DFT results

FeO (I$\bar{4}$m2); r2SCAN+U (remark: the magnetic order is undecided); largest atomic moment 3.30 μB; magnetisation 0.00 T; vs expt.: FeO (Fm-3m): ordered moment = 4.03 μB (for Fe, for the composition Fe₀.₉₉O, at 8 K, by neutron diffraction, on a powder)